DFT results

DFT-LDA run on Fe4Co3Mn (P4/mmm, No. 123) finished: net magnetization = 1.95 μB per atom
GGA-PBE run on MnS (P63/mmc), at 10 GPa finished: net magnetization = 0.00 μB per atom
GGA-PBE run on CoFe (Amm2, No. 38), ε = -1.5% along [001], all other strain components zero finished: net magnetization = 2.17 μB per atom; vs lab value: unstrained CoFe (Pm-3m): saturation moment per atom = 2.42 μB (ordered alloy)
GGA-PBE run on Fe3Pt6Ni2Ag (C2/m, No. 12), ε_biax = +2.4% in the (010) plane finished: net magnetization = 1.12 μB per atom
GGA-PBEsol run on Mn2GeMoO7 (Cm) finished: net magnetization = 0.91 μB per atom
GGA-PBEsol run on MnFeGe (P6_3/mmc, No. 194), +1% biaxial strain parallel to (0001), zero out-of-plane strain finished: net magnetization = 0.94 μB per atom
PBE+D3(BJ) run on VW2NbS8 (Pmm2, No. 25) finished: net magnetization = 0.02 μB per atom
r²SCAN run on L12 Pd3Fe (Pm-3m, No. 221) (remark: doubtful) finished: net magnetization = 1.11 μB per atom; vs lab value: saturation moment per atom = 1 μB (Cu3Au type, approximate value)
WC run on SrPbRu2O6 (I-42m, No. 121), ε_biax = +1% in the (001) plane finished: net magnetization = 0.33 μB per atom
r²SCAN run on Sr2Mn2O5 (Pbam, No. 55), +1.5% biaxial strain parallel to (010), zero out-of-plane strain (remark: not the ground state) finished: net magnetization = 0.89 μB per atom
GGA-PBEsol run on TiMnSi2 (P21), +0.5% uniaxial strain along [001] finished: net magnetization = 0.12 μB per atom
DFT-LDA run on NaCrSe2 (C2/m, No. 12) (remark: not the ground state) finished: net magnetization = 0.00 μB per atom; vs lab value: NaCrSe2 (R-3m): saturation moment per atom = 0.75 μB (single crystal, in a saturating field, 2 K, SQUID magnetometry)
GGA-PBEsol run on EuNb2O6 (P4/mmm, No. 123) finished: net magnetization = 0.74 μB per atom
GGA-PBEsol run on ilmenite-type CoMnO3, +1.5% axial strain in the [0001] direction finished: net magnetization = 0.00 μB per atom; vs lab value: unstrained CoMnO3 (ilmenite, R-3): saturation moment per atom = 0.144 μB (extrapolated to 0 K and infinite field)
GGA-PBE run on La2Co3MnSi4 (P-4m2, No. 115) finished: net magnetization = 0.06 μB per atom
GGA-PBEsol run on CuCrHfSe4 (P2/m, No. 10), -2% axial strain in the [001] direction finished: net magnetization = 0.43 μB per atom
PBE+U run on Na2ScCoF7 (C2/m) finished: net magnetization = 0.00 μB per atom
GGA-PBE run on CCTO (CaCu3Ti4O12) (Im-3, No. 204), ε_biax = -0.75% in the (001) plane finished: net magnetization = 0.15 μB per atom
HSE run on Sr3ZnFe2O6 (P4/mmm, No. 123) finished: net magnetization = 0.66 μB per atom
PBE+U run on La3Fe5SnO14 (P321, No. 150) finished: net magnetization = 0.22 μB per atom
PBE+D3(BJ) run on TiMo2ReS8 (P3m1, No. 156) finished: net magnetization = 0.05 μB per atom
GGA-PBEsol run on HgMn2SeTe2 (P3m1, No. 156) (remark: not the ground state) finished: net magnetization = 1.66 μB per atom
GGA-PBE run on VMoSeTe3, free-standing 2D crystal finished: net magnetization = 0.16 μB per atom
MS2 run on BaFe2PbO6 (P4/mmm, No. 123) finished: net magnetization = 0.73 μB per atom
GGA-PBE run on LuNiGe3 (Cmmm, No. 65) finished: net magnetization = 0.00 μB per atom
optB88-vdW run on WCo3 (Pm-3m) finished: net magnetization = 0.18 μB per atom
PBE+rVV10L run on B2 MnNi (Pm-3m, No. 221) (remark: not the ground state) finished: net magnetization = 0.00 μB per atom
revPBE run on FeCoNi2 (F-43m), at 9 GPa finished: net magnetization = 1.40 μB per atom
GGA-PBEsol run on copper chromium disulfide (CuCrS2) (P-3m1, No. 164) finished: net magnetization = 0.75 μB per atom
GGA-PBEsol run on Sn2CoZnS4 (P4/mmm) (remark: doubtful) finished: net magnetization = 0.21 μB per atom
GGA-PBEsol run on barium iron tantalate (Ba2FeTaO6) (P4/mmm, No. 123), under an applied pressure of 6 GPa finished: net magnetization = 0.36 μB per atom
GGA-PBE run on PdFe (Pm-3m, No. 221) (remark: not the ground state) finished: net magnetization = 1.73 μB per atom; vs lab value: PdFe (alloy, Fm-3m): saturation moment per atom = 1.685 μB (magnetic induction)